Calculated properties

| Formula | Space group | System | Theory | Result | lab value |
|---|---|---|---|---|---|
| ordered MgPbSe1.5Te0.5(010) surface | P1 | 8.3 Å thin film | HSE06 hybrid DFT | theoretical smallest direct gap 2.094 eV | - |
| In3P2As | Cc | - | r2SCAN meta-GGA | theoretical smallest direct gap 0.705 eV | - |
| Fr4RbBr5(100) surface | Immm | 5.1 Å thin film | HSE06 hybrid DFT | theoretical smallest direct gap 4.821 eV | - |
| Ga3Al2N2P3(010) surface | Cm | 7.1 Å thin film | DFT (PBEsol) | theoretical smallest direct gap 1.666 eV | - |
| AgBiSF2 | Cmcm | (100) surface, 7.6 Å film | HISS+SOC | theoretical smallest direct gap 3.924 eV | - |
| SnBiSbTe4 | P2/m | 2D sheet, 2 layers thick | HISS | theoretical smallest direct gap 0.909 eV; hole mass (harmonic mean over directions) 0.369 m_e | - |
| K2LiScCl6 | I4/m | - | DFT (PBEsol) | theoretical smallest direct gap 3.901 eV | - |
| RbScHgBr6(11-20) surface | P312 | 3.5 Å thin film | HSE06 hybrid DFT | theoretical smallest direct gap 4.332 eV | - |
| CdZn2SSe2(100) surface | I-4m2 | 4.0 Å thin film | DFT (PBEsol) | theoretical smallest direct gap 2.052 eV | - |
| δ-lithium aluminum oxide(110) surface | - | 5.5 Å thin film | DFT (PBEsol) | theoretical smallest direct gap 3.772 eV | - |
| ZrS2I2 | C2/m | 2D sheet, 2 layers thick | HISS+SOC | theoretical smallest direct gap 2.598 eV | - |
| wolframite-type magnesium molybdate(010) surface | P2/c | 17.1 Å thin film | HSE06 hybrid DFT | theoretical smallest direct gap 4.192 eV | MgMoO4 (C2/m): optical gap = 4.97 eV (the energy at which the edge's Urbach tails converge, from 100 to 500 K, by optical absorption, on a single crystal) |
| LaPtI | P-3m1 | sheet, 2 layers | HSE06+D3 | theoretical smallest direct gap 1.566 eV | - |
| Cd5ZnSe6 | P31m | - | DFT (PBEsol) | theoretical smallest direct gap 0.598 eV | - |
| InSbSTe2 | Pm | 2D sheet, 2 layers thick | HSEsol | theoretical smallest direct gap 0.730 eV | - |
| LuCuO2(11-20) surface | R-3m | 6.8 Å thin film | AM05 | theoretical smallest direct gap 2.233 eV | - |